First-principles data

Formula & Space group & expt. & Functional & Remark & Result \\
\hline
triclinic C₂₄H₄₀FeN₂O₄ & #2 & - & r2SCAN+rVV10 & - & energy above hull (E_hull) 102 meV/atom; cohesive energy (E_coh) 4.53 eV atom⁻¹; theoretical density 1.33 g/cm3 \\
triclinic Mg₂Au₆ZnAl & #2 & - & r2SCAN & - & V/N 16.9 Å³ per atom \\
trigonal Cr₅Te₈ & #164 & CrTe1.6 (alloy, C2/m): saturation moment per atom 0.9231 μB (saturation magnetization) & r2SCAN+rVV10 & - & magnetisation μ_0M 0.51 T; degree of spin polarisation at the Fermi energy 56 % \\
tetragonal YbFe₄Ge₂ & #136 & - & r2SCAN & - & ε_2 at 0.5 eV excluding the intraband (Drude) term 86; ε_2 at 0.75 eV excluding the intraband (Drude) term 54; ε_2 at 1 eV excluding the intraband (Drude) term 34; ε_2 at 1.25 eV excluding the intraband (Drude) term 26; ε_2 at 1.5 eV excluding the intraband (Drude) term 20; ε_2 at 2 eV excluding the intraband (Drude) term 15 \\
orthorhombic Ti₃PdPt₂ZnIn₂ & #38 & - & r2SCAN & metallic, and in good metals electrons carry most of the heat & K/G 2.41; longitudinal sound velocity 4.70 km/s; transverse acoustic velocity 2.43 km/s; mean sound speed 2.72 km/s; T_Debye 317 K; minimum lattice thermal conductivity 0.82 W m⁻¹ K⁻¹ \\
Sr2Pd3PtSb4 & P-4m2 & - & HSE06 & - & calculated E_gap 0.00 eV \\
MgZrAu6 & C2/m & - & r2SCAN & - & average atomic basin volume of magnesium from Bader analysis 5.7 Å3; average atomic basin volume of zirconium from Bader analysis 12.9 Å3; average atomic basin volume of gold from Bader analysis 20.7 Å3 \\
trigonal YMg₃Al₈ & #156 & - & r2SCAN & - & plasma energy ħω_p 4.37 eV; rms band velocity at the Fermi level 6.77 ×10⁵ m/s; interconnect figure of merit ρλ 18.6 ×10⁻¹⁶ Ω m²; ħω_p,min 3.54 eV; largest intraband plasma frequency 4.73 eV; figure of merit ρλ along the optimal transport axis 16.2 ×10⁻¹⁶ Ω m² \\